{"formula": "SnWS2Se2", "sg": "P-3m1, No. 164", "xc": "HSE06", "calculated band gap [eV]": 0.00}
{"formula": "CuZnS2O8", "sg": "C2/m, No. 12", "case": "(001) in-plane biaxial strain of +2.25%, no out-of-plane cell relaxation", "xc": "HSE06", "calculated band gap [eV]": 3.05}
{"formula": "cubic CdSe", "sg": "F-43m, No. 216", "case": "+2.25% uniaxial deformation along [111], cell otherwise fixed", "experiment": "unstrained CdSe (sphalerite, F-43m): band gap 1.7 eV (300 K, direct)", "xc": "DD-RSH-CAM", "calculated band gap [eV]": 1.44}
{"formula": "In2Al3AsSb4", "sg": "R3m", "xc": "HSE06", "calculated band gap [eV]": 0.57}
{"formula": "La4CoBiSb", "sg": "Amm2, No. 38", "case": "uniaxially strained by +1.5% along [100]", "xc": "HSE06", "calculated band gap [eV]": 0.00}
{"formula": "trigonal K2GeF6", "case": "(0001) in-plane biaxial strain of +2.4%, no out-of-plane cell relaxation", "xc": "vdW-DF-cx", "calculated band gap [eV]": 5.51}
{"formula": "Nb2MoO6", "sg": "P-31m, No. 162", "case": "P-31m-ordered, unlike-pair fraction 67%", "xc": "r2SCAN-L", "calculated band gap [eV]": 0.00}
{"formula": "Sr2CoAl", "sg": "R3m, No. 160", "xc": "HSE06", "calculated band gap [eV]": 0.00}
{"formula": "Mo2ReSSe5", "sg": "Cm, No. 8", "xc": "vdW-DF", "calculated band gap [eV]": 0.00}
{"formula": "CaCdPH", "sg": "P63mc", "case": "-1% biaxial strain in the (0001) plane", "xc": "DD-RSH-CAM", "calculated band gap [eV]": 1.98}
{"formula": "WTiCrC3", "sg": "P3m1, No. 156", "xc": "HSE06", "calculated band gap [eV]": 0.00}
{"formula": "SrFeBi2O6", "sg": "R3, No. 146", "case": "all spins aligned parallel", "xc": "sX-LDA", "calculated band gap [eV]": 0.34}
{"formula": "FeTeBr", "sg": "R3m, No. 160", "xc": "LDA", "remark": "not the ground state", "calculated band gap [eV]": 0.00}
{"formula": "Ru8Si", "sg": "I4/mmm, No. 139", "case": "uniaxially strained by -1.2% along [110]", "xc": "HSE06", "calculated band gap [eV]": 0.00}
{"formula": "Ni2In-type BaF2", "experiment": "BaF2 (Fm-3m): band gap 10.59 eV", "xc": "r2SCAN+D3(BJ)", "calculated band gap [eV]": 6.60}
{"formula": "Sn4S3Te", "sg": "Cmmm, No. 65", "case": "P = 2 GPa", "xc": "HSE06", "calculated band gap [eV]": 0.00}
{"formula": "C6H4BrAsO2", "sg": "P1, No. 1", "case": "P = 2 GPa", "xc": "PBEsol+D3(BJ)", "calculated band gap [eV]": 2.11}
{"formula": "Au2AsSe", "sg": "R-3m, No. 166", "case": "lattice fixed to that of Au2SbSe", "xc": "PBEsol", "calculated band gap [eV]": 0.00}
{"formula": "K2PdF3Cl", "sg": "Amm2, No. 38", "xc": "DD-r2SCANH", "calculated band gap [eV]": 5.72}
{"formula": "Ca3SnSe4", "sg": "P4/mmm", "xc": "WC", "calculated band gap [eV]": 0.27}
{"formula": "Ta2WGe2", "sg": "P4/mbm", "xc": "HSEsol", "calculated band gap [eV]": 0.00}
{"formula": "Ca3Mn2N4", "sg": "C2/m, No. 12", "case": "alternating spin-up and spin-down (010) planes", "xc": "PBEsol", "calculated band gap [eV]": 0.00}
{"formula": "Ca5Cd", "sg": "C2/m", "xc": "HSEsol", "remark": "doubtful: it relaxed to a cell whose proportions differ from the given one's by over 8%", "calculated band gap [eV]": 0.00}
{"formula": "HfZrSe2Te2", "sg": "P-3m1", "xc": "LDA (VWN)", "calculated band gap [eV]": 0.00}
{"formula": "HfZr3O8", "sg": "P422, No. 89", "xc": "r2SCAN+SOC", "calculated band gap [eV]": 4.37}
{"formula": "MgTiO3", "sg": "R-3c", "experiment": "MgTiO3 (geikielite, R-3): band gap 3.7 eV", "xc": "M08-SO", "calculated band gap [eV]": 7.17}
{"formula": "MgGeO3", "sg": "P21/m, No. 11", "case": "+3% uniaxial deformation along [010], cell otherwise fixed", "experiment": "unstrained MgGeO3 (Pbca): optical gap 5.68 eV (polycrystal, 295 K, diffuse reflectance)", "xc": "HSE06+D3", "calculated band gap [eV]": 4.93}
{"formula": "LaHfSbO6", "sg": "P312, No. 149", "xc": "PBEsol0", "calculated band gap [eV]": 5.82}
{"formula": "CrAu4", "sg": "I4/m", "case": "spins parallel", "xc": "PBEsol", "calculated band gap [eV]": 0.00}
{"formula": "Sr2CaB2Se6", "sg": "C2/m, No. 12", "case": "lattice fixed to that of Ba2CaB2Se6", "xc": "HSE06", "calculated band gap [eV]": 2.34}
{"formula": "Cd3ZnS3Te", "sg": "P3m1, No. 156", "case": "uniaxially strained by -1% along [11-20]", "xc": "HSE06", "calculated band gap [eV]": 0.57}
{"formula": "Ag4Zn2SnSiO8", "sg": "P1", "case": "-2.4% biaxial strain in the (100) plane, other dimensions held", "xc": "r2SCAN", "calculated band gap [eV]": 0.41}